Computed values

| Crystal | Space group | Case | experiment | Method | Remark | Result |
|---|---|---|---|---|---|---|
| MgZn2Se3 | Cc | - | - | a hybrid's calculation of manganese's light (HSE06 ΔSCF on r2SCAN+U's structure, scaled to measurement) | - | luminescence energy of divalent manganese 2.175 eV |
| HfTiO4 | Cmmm | - | HfTiO4 (Pbcn): density = 7.21 g/cm³ | r²SCAN | - | crystal density 7.01 g/cm3; ΔE vs. competing phases 61 meV/atom; cohesive energy per atom 7.24 eV per atom |
| Mg2ZrIr3 | Cmmm | pH: 7 | - | a Pourbaix diagram (r2SCAN, with tabulated energies of ions and oxides) | - | aqueous decomposition free energy ΔG_pbx at −1 V and pH 7 1.07 eV per atom; proportion of atoms other than O and H forming aqueous or gaseous species at −1 V and pH 7 0.00 %; V(O-containing solid products)/V(parent) at pH 7, E = −1 V 0.00 |
| ZrGeSb | P4/nmm | neutral Zr-site vacancy | - | GGA-PBEsol | - | total magnetic moment difference (cell with one vacancy minus perfect cell) 0.00 μB |
| AgPS | Pnma | - | - | r2SCAN+rVV10 | no self-trapped carrier was found | stabilisation energy of the self-trapped hole relative to the delocalised hole 0.00 eV |
| KAlTe2 | I4/mcm | - | - | r2SCAN+rVV10 | - | ΔH_f -0.95 eV per atom |
| La2PdCu5 | Cmcm | - | - | r²SCAN | - | ΔH_f -0.27 eV per atom |
| BaSb2O6 | P-31m | H at an interstitial site | - | derived from the study of a defect (r2SCAN, against HSE06's band edges), and from the study of self-trapping (r2SCAN, with the carrier's self-interaction removed) | - | energy to replace an electron hole with H⁺ -1.34 eV |
| Nb5Ga4 | P63/mcm | (10-10) facet | - | RPBE | - | DFT-RPBE adsorption energy E_ads of H -1.09 eV; DFT-RPBE adsorption energy E_ads of N -2.28 eV; RPBE adsorption energy difference E_ads(H) − E_ads(N) 1.187 eV |
| Hf36Al18BN18 | P-6m2 | non-spin-polarized | - | r²SCAN | - | ΔH_f -1.13 eV per atom |
| La2Sb | I4/mmm | H at an interstitial site | - | r2SCAN+rVV10 | - | binding energy E_b of one inserted H atom 1.04 eV; excess volume of the cell with one added H atom over the pristine cell 2.1 Å^3; ΔM_tot of the cell on adding one H atom 2.08 μB |
| Zn4Se3S | R3m | - | - | an optimally tuned hybrid with spin-orbit coupling | - | calculated bandgap energy 2.98 eV |
| hcp Sc | P63/mmc | (10-10) facet | - | r²SCAN | on (10−10), with the saddle 0.98 eV below the gas | r2SCAN activation energy for H2O dissociation from the gas phase 0.00 eV |
| As2Se | P-3m1 | - | - | r2SCAN+D4 | - | crystal density 5.51 g/cm3; ΔE vs. competing phases 30 meV/atom; Fermi-level density of states 0.07 per eV per atom |
| BaIn2P2 | P21/m | neutral In-site vacancy, In-rich growth conditions | - | r2SCAN+rVV10 | - | E_f 2.29 eV |
| SiP2O7 | P63/m | - | SiP2O7 (AIII, monoclinic, P21/c): density = 3.046 g/cm³ (single crystal, X-ray density, X-ray diffraction) | r²SCAN | - | crystal density 2.89 g/cm3; ΔE vs. competing phases 6 meV/atom; cohesive energy per atom 5.63 eV per atom |
| Ba2Zn3 | Immm | - | - | r2SCAN+rVV10 | - | ΔH_f -0.21 eV per atom |
| HoIn15Sb16 | Cm | - | - | r2SCAN+rVV10 | 4f moments left out | magnetic moment 0.00 μB per atom |
| HgCd4S5 | R3m | neutral S-site vacancy | - | HSE | - | total magnetic moment difference (cell with one vacancy minus perfect cell) 0.00 μB |
| Ga2Se3 | P-3m1 | (0001) facet | - | r2SCAN+rVV10 | - | specific surface energy 0.14 J m⁻² |
| Zr2CSe MAX phase | P63/mmc | (10-11) facet | - | r2SCAN+rVV10 | - | specific surface energy 2.10 J m⁻² |
| Ca4Ag3Zn | Pmm2 | compare: elements | - | GGA-PBEsol | - | PBEsol equilibrium volume 25.68 Å3/atom; E_f (PBEsol) -0.289 eV per atom |
| Ta4Nb8O28ClF3 | Cmmm | - | - | HSE | - | magnetic moment 0.00 μB per atom |
| Gd3MgO | Pm-3m | - | - | r2SCAN+rVV10 | - | degree of elongation of the equilibrium particle shape 1; flatness of the equilibrium crystal habit 1; percentage area of the main crystallographic form in the equilibrium habit 44 %; average surface energy of the equilibrium crystal shape 1.118 J m⁻²; formation energy ΔE_f for a 5 nm crystallite -1.070 eV per atom; Wadell sphericity of the Wulff polyhedron 0.95 |
| Sr3Fe2O5 | Immm | - | - | HSE | - | calculated smallest direct gap 2.34 eV; crystal density 5.21 g/cm3; ΔE vs. competing phases 0 meV/atom |
| Cu9Si2O8(NO3) | P1 | - | - | r²SCAN | - | mean atomic volume 10.9 Å3/atom |
| ZrRhGa | P-62m | - | - | r²SCAN | - | magnetic moment 0.00 μB per atom |
| Mg2CdZn2S5 | P1 | - | - | DD-RSH-CAM with spin-orbit coupling | - | calculated bandgap energy 4.37 eV |
| Nd2Fe12P7 | P-6 | - | volume = 13.16 Å³/atom (diffraction) | r²SCAN | - | mean atomic volume 13.2 Å3/atom |
| BaPt2Sb2 | C2/m | - | - | r²SCAN | - | mean atomic volume 24.4 Å3/atom |
| Nb2InC MAX phase | P63/mmc | - | - | r²SCAN | - | bulk modulus B 170 GPa |
| SrPbO3 | P-1 | - | SrPbO3 (Pnma): band gap = 1.76 eV (optical) | HSE | - | calculated smallest direct gap 2.04 eV; bandgap calculated with spin–orbit coupling (SOC) 2.04 eV |